Calculated properties

tetragonal Pd-Au-Ag-Sn compound PdAuAgSn (space group I$\bar{4}$m2) by optPBE-vdW -> formation energy -0.18 eV/atom
rhombohedral SrIrGe$_{2}$ (strontium iridium germanide) (space group R$\bar{3}$m) by vdW-DF3-opt1 -> calculated band gap 0.00 eV
In5P3As2 (space group Cm), at 2 GPa by DFT-r2SCAN -> calculated smallest direct gap 0.771 eV; vs experiment: In5P3As2 (alloy, F-43m): band gap = 0.93 eV (film, 4 K, photoluminescence)
trigonal Hf2 S3 Se3 V1 (space group P3m1) by HISS -> calculated band gap 0.00 eV
CaMnSi2O6 (space group R-3), -3% uniaxial strain along [11-20], other dimensions held by DFT-HSE06 -> mean distance to the nearest neighbour 1.701 Å, shortest distance from Ca to its first shell of neighbours 2.311 Å, longest distance from Ca to its first shell of neighbours 2.348 Å
Zr2PdAg3In2 (space group P-4m2) by MACE-MPA-0 (machine-learned potential) (remark: without LO-TO splitting) -> highest zone-center phonon frequency 178 cm-1
trigonal Mo1 Se2 Te6 W3 (space group P3m1) by SevenNet-0 (machine-learned potential) (remark: doubtful: it includes the strain energy of another functional's geometry) -> formation energy -0.31 eV/atom
monoclinic La-Y-Ni compound LaYNi$_{2}$ (space group Pm) by N12 -> density of states within about 0.4 eV of the Fermi level 0.820 states/eV per atom
orthorhombic Zr-Sn compound ZrSn$_{2}$ (space group Cmcm) by LAK (remark: doubtful: it includes the strain energy of another functional's geometry) -> formation energy -0.24 eV/atom
tetragonal In$_{5}$AlP$_{6}$ (indium aluminum phosphide) (space group P$\bar{4}$m2) by PET-OMat-S (machine-learned potential) (remark: without LO-TO splitting) -> highest zone-center phonon frequency 400 cm-1
Fr2AgScBr2Cl4 (space group I4/mmm) by DFT-r2SCAN -> volume 30.9 Å³/atom
orthorhombic Al1 B2 In1 P4 (space group Pmm2), under 5 GPa pressure by evGW0@PBEsol -> calculated smallest direct gap 1.038 eV
tetragonal Ba-Cd-Pt-Al compound BaCdPt$_{2}$Al (space group I$\bar{4}$m2) by DFT-r2SCAN -> volume 22.5 Å³/atom
monoclinic Cd1 O2 S2 Zn3 (space group C2) by DFT-r2SCAN -> lattice constant a 11.13 Å, lattice constant b 5.051 Å, lattice constant c 5.134 Å, density 5.146 g/cm³, mean distance to the nearest neighbour 2.095 Å, β of the conventional cell 115.2 °
hexagonal ZrV$_{2}$C (zirconium vanadium carbide) (space group P6$_{3}$/mmc) by PBEsol+DMFT -> largest lasting moment of a d shell in the paramagnet 0.256 μB, largest instantaneous moment of a d shell 1.816 μB, mass enhancement of the quasiparticles 1.212
trigonal ordered Sc$_{0.5}$Al$_{0.5}$N (space group P3m1) by rSCAN (remark: doubtful) -> mean electron effective mass 0.80 m_e